Computed values

Task: estimate the DFT-LDA result for a neutral oxygen vacancy (V$_\text{O}$) (2-fold site) in Al$_{2}$O$_{3}$ (space group #8) (30-atom cell, O-rich) (remark: doubtful: it includes the strain energy of another functional's geometry).
Answer: formation energy 5.98 eV

Q: What does vdW-DF give for a neutral C interstitial in Ca2Rh3Ni (space group R-3m) (24-atom cell, from the pure elements) (remark: doubtful: it includes the strain energy of another functional's geometry)?
A: The formation energy is 1.51 eV.

Task: estimate the MGGAC result for a neutral gold vacancy (V$_\text{Au}$) (9-fold site) in BaAu$_{3}$Si (space group #107) (25-atom cell).
Answer: density of states within about 0.4 eV of the Fermi level 0.364 states/eV per atom

Task: estimate the hybrid DFT (HSE06) result for a NiAgF$_{2}$(11$\bar{2}$0) slab (space group #166) (4.4 Å film) (remark: doubtful).
Answer: density of states within about 0.2 eV of the Fermi level 0.297 states/eV per atom and spin polarisation near the Fermi level -79.94 %

Q: What does hybrid DFT (HSE06) give for CsLiZrF6 (space group P312)?
A: The theoretical band gap is 9.19 eV.

Q: What does hybrid DFT (HSE06) give for ordered PbS$_{0.5}$Se$_{0.5}$ (space group #69)?
A: The theoretical smallest direct gap is 0.849 eV.
Experiment gives PbS0.5Se0.5 (alloy, Fm-3m) a band gap of 0.33 eV (300 K).

Task: estimate the DFT (r2SCAN) result for Sr$_{12}$SiGe$_{3}$O$_{4}$ (space group #6).
Answer: hole mass (harmonic mean over directions) 0.198 m_e and energy of mixing from Sr3SiO and Sr3GeO in the Pnma structure 0.013 meV/atom

Task: estimate the hybrid DFT (HSE06) result for a substitutional arsenic impurity at the platinum site (As$_\text{Pt}$) in L12 PtCu$_{3}$ (1 in 8).
Answer: density of states within about 0.4 eV of the Fermi level 0.211 states/eV per atom